Computed values

Calculations on K2Au2TiSe4 (potassium gold titanium selenide) (space group C222) (on the lattice of K2Ag2TiSe4) with HSE yield a theoretical band gap of 1.52 eV.

Calculations on Y2IrCo3 (space group R-3m) with LDA yield a net magnetic moment of 0.53 μB per atom.

With LDA, we obtain for Ge7Si6C (space group R3m) a theoretical band gap of 0.00 eV.

With r²SCAN, we obtain for AgAuZnSiS4 (space group I-4) (-1% biaxial strain in the (001) plane) a hole mass (harmonic mean over directions) of 0.996 m_e, an energy relative to the unstrained cell of 1.026 meV/atom and a mean in-plane stress, positive in tension of -0.762 GPa.

Calculations on tellurium (Te) (space group Pm-3m) (at 1.5 GPa) with GGA-PBEsol yield a lattice constant a of 3.125 Å, a density of 6.945 g/cm³, a mean distance to the nearest neighbour of 3.125 Å, a shortest distance from Te to its first shell of neighbours of 3.125 Å, a longest distance from Te to its first shell of neighbours of 3.125 Å and a change in volume of -2.380 %. Experiment gives Te (hexagonal chains, P3121) at ambient pressure a density of 6.25 g/cm³ (298 K).

With r²SCAN+D3(BJ), we obtain for C32H34N2O2S2 (space group P-1) a lattice constant a of 5.029 Å, a lattice constant b of 8.192 Å, a density of 1.397 g/cm³, a mean distance to the nearest neighbour of 1.165 Å, a shortest distance from N to its first shell of neighbours of 1.382 Å and a longest distance from N to its first shell of neighbours of 1.451 Å. Measurements on it find a = 5.055, b = 8.317, c = 16.473 Å (single crystal, 173 K, single-crystal X-ray diffraction, on the paper's own axes).

With MS-B86bl, we obtain for MgTl2Se4 (magnesium thallium selenide) (space group P-42m) a volume of 31.0 Å³ per atom.

With GGA-PBEsol, we obtain for the Sc-Fe compound ScFe5 (space group P6/mmm) (+1.5% shear strain between [1-100] and [11-20]) a net magnetic moment of 1.42 μB per atom.

With r²SCAN, we obtain for La2Co4SiGeN2 (space group Amm2) (spins ferromagnetic) (remark: doubtful) a formation energy of -0.68 eV per atom.

Calculations on cadmium orthogermanate (Cd2GeO4) (space group I4/mmm) with vdW-DF-C09 yield a lowest optical phonon at the zone centre (negative if imaginary) of -116.0 cm⁻¹.

Calculations on V3CoN2 (vanadium cobalt nitride) (space group P6_3/mmc) (on the lattice of V3ZnN2) with PBEsol+DMFT yield a largest lasting moment of a d shell in the paramagnet of 0.627 μB, a largest instantaneous moment of a d shell of 1.847 μB and a mass enhancement of the quasiparticles of 1.792.

With SevenNet-l3i5 (machine-learned potential), we obtain for MgBi2O6 (magnesium bismuth oxide) (space group P4_2/mnm) (+1.5% uniaxial strain along [110]) a volume of 13.6 Å³ per atom.